Q: What does r2SCAN give for TaAgAl (P4/nmm)?
A: The volume is 17 Å³ per atom.

Task: estimate the r2SCAN result for La2ZnO4 (I4/mmm).
Answer: volume 15 Å³ per atom

Task: estimate the r2SCAN result for HfZr2C3 (Immm).
Answer: volume 13 Å³ per atom

Q: What does PBEsol give for ScTa3C3 (I4132)?
A: The volume is 13 Å³ per atom.

Q: What does r2SCAN+rVV10 give for β-As2Te3 (R-3m)?
A: The volume is 28 Å³ per atom.
When As2Te3 (C2/m) is measured, the volume is 28.25 Å³/atom (diffraction).

Task: estimate the r2SCAN+D4 result for GaSeI (R3m).
Answer: volume 30 Å³ per atom

Task: estimate the HSEsol result for zinc-blende InAs (F-43m).
Answer: volume 28 Å³ per atom
Measurements on InAs (F-43m) find a volume of 27.79 Å³/atom (diffraction).

Q: What does PBEsol give for W4Ir4In3Ga (P-43m)?
A: The volume is 18 Å³ per atom.

Q: What does r2SCAN give for NH4AgAl2(NH3)F8 (P1)?
A: The volume is 10 Å³ per atom.

Task: estimate the r2SCAN result for D022 TaPd3 (I4/mmm).
Answer: volume 15 Å³ per atom
As measured, TaPd3 (I4/mmm) has a volume of 15.01 Å³/atom (diffraction).

Q: What does r2SCAN give for Ba2Zr2O5 (P4/mmm)?
A: The volume is 16 Å³ per atom.

Q: What does r2SCAN+rVV10 give for RbTi4O3N2 (R-3m)?
A: The volume is 11 Å³ per atom.